In3Ga2P2Sb3 (space group C2), -1.6% biaxial strain in the (010) plane by HISS => V/N 27.5 Å^3/atom
SrGeNb2O8 (space group C2/m) by mBEEF => V/N 15.4 Å^3/atom
hexagonal TaB2, (10-10) in-plane biaxial strain of -1.2% by SCAN => V/N 8.9 Å^3/atom [experimental value: unstrained TaB2 (P6/mmm): volume = 8.98 Å³/atom (diffraction)]
ZnCd3S4 (space group Pm-3m) by LDA => V/N 18.2 Å^3/atom
intermetallic MnSn2 (space group I4/mcm) by PBEsol => V/N 18.7 Å^3/atom [experimental value: volume = 20.13 Å³/atom (diffraction)]
Rb2Zn2OS2 (space group C2/m) by HSE06 => V/N 22.4 Å^3/atom
Sr2MnO2Cl2 (space group I4/mmm), +0.8% uniaxial strain parallel to [001] by r²SCAN => V/N 18.7 Å^3/atom
Sc2GaAlN4 (space group C2/m) by r²SCAN => V/N 10.1 Å^3/atom
NaIn2BiI6 (space group R3) by vdW-DF3-opt2 => V/N 42.5 Å^3/atom
Pb4CGe3 (space group P-4m2), (001) in-plane biaxial strain of +3% by HSEsol => V/N 27.9 Å^3/atom
Hf3C2N (space group P-3m1) by r2SCAN+D3(BJ)-ATM => V/N 12.2 Å^3/atom
LaNiGe2 (lanthanum nickel germanide) (space group R-3m) by PBEsol => V/N 19.0 Å^3/atom
intermetallic TaW (space group Cmme) by r2SCAN+SOC => V/N 16.8 Å^3/atom
Ra2SO (space group Imm2) by PBEsol => V/N 28.8 Å^3/atom
LaZnInGa2 (space group Imm2) by PBEsol+D3 => V/N 20.3 Å^3/atom
GaAl4N2As3 (space group I-4m2) by LC-ωPBE => V/N 16.4 Å^3/atom
Sc2RuIn (space group P4/mmm), at 4.5 GPa by PET-OMAD-S (machine-learned potential) => V/N 17.9 Å^3/atom [experimental value: Sc2RuIn (P4/mmm) at ambient pressure: volume = 19.23 Å³/atom (293 K, diffraction)]
Sc2GeS (space group R-3m) by PBEsol => V/N 18.6 Å^3/atom
BiAlO3 (bismuth aluminum oxide) (space group Cm) by r2SCAN-L => V/N 11.9 Å^3/atom
NbRu3B (niobium ruthenium boride) (space group Pm-3m) by SevenNet-l3i5 (machine-learned potential) => V/N 13.5 Å^3/atom
ordered Si0.5Ge0.5TeI (space group P-1) by BEEF-vdW => V/N 41.5 Å^3/atom
TaPt2 (space group I4/mmm) by r²SCAN => V/N 16.2 Å^3/atom [experimental value: TaPt2 (Cmcm): volume = 15.90 Å³/atom (diffraction)]
intermetallic WCuAl4 (space group I4/mmm) by SCAN => V/N 17.3 Å^3/atom
ordered HgSn0.5Ge0.5As2 (space group I-42m) by PBEsol => V/N 26.7 Å^3/atom